Calculated properties

Calculations on Hf3AuN (space group Pm-3m) with DFT (PBE) yield a mass density of 14.45 g/cc, a formation energy ΔE_cp relative to the most competing phases of 33 meV/atom, a cohesive energy of the solid of 6.42 eV/atom and a N(E_F) of 0.51 per eV per atom.

With DFT (PBE), we obtain for PrRh2Ge2 (space group I4/mmm) a ΔH_f of -0.88 eV/atom.

Calculations on K4Mn2SnAs4 (space group I-42m) with r2SCAN+rVV10 yield a mass density of 3.70 g/cc and a cohesive energy of the solid of 2.92 eV/atom.

With r2SCAN+rVV10, we obtain for Cs2PoF6 (space group Fm-3m) a ΔH_f of -2.72 eV/atom.

With DFT (PBE), we obtain for LaRh2Ga3 (space group P6/mmm) a ΔH_f of -0.70 eV/atom.

With r2SCAN meta-GGA, we obtain for D1a WNi4 a B_0 of 263 GPa.

Calculations on CoCu2Ga6 (space group Immm) with r2SCAN meta-GGA yield a cell volume per atom of 15.4 Å^3/atom.

With DFT (PBE), we obtain for AlAsO4 (space group P2_1/c) a cell volume per atom of 9.3 Å^3/atom. In the lab, AlAsO4 (P3121) shows a volume of 13.63 Å³/atom (293 K, diffraction).

With r2SCAN meta-GGA, we obtain for MgTi3C (space group Pm-3m) a cell volume per atom of 15.3 Å^3/atom.

With r2SCAN+rVV10, we obtain for MgV3O6 (space group R3) a formation energy ΔE_cp relative to the most competing phases of 10 meV/atom and a N(E_F) of 0.20 per eV per atom.

With r2SCAN meta-GGA, we obtain for Li2PdTl (space group F-43m) a mass density of 8.11 g/cc, a formation energy ΔE_cp relative to the most competing phases of -27 meV/atom, a cohesive energy of the solid of 2.72 eV/atom and a N(E_F) of 0.35 per eV per atom.

Calculations on K4(CO3)(O2) (space group P2_1/m) with DFT (PBEsol) yield a net magnetization of 0.00 μ_B/atom.

Calculations on Nb2Co7 (space group Fmmm) with r2SCAN meta-GGA yield a largest local moment of 1.79 μ_B, a magnetization of 1.04 T, a magnitude of the spin polarization at the Fermi level of 44 % and an energy of the lowest non-ferromagnetic order relative to the ferromagnetic state of 40 meV per magnetic atom.

With r2SCAN+U+rVV10, we obtain for Cs5Co2O6Br2 (space group Pm) a mass density of 4.22 g/cc.

Calculations on ferroelectric α-K2ZnBr4 with DFT (PBE) yield a net magnetization of 0.00 μ_B/atom.

Calculations on Be6Nb2VN9 (space group P1) with r2SCAN meta-GGA yield a cell volume per atom of 9.5 Å^3/atom.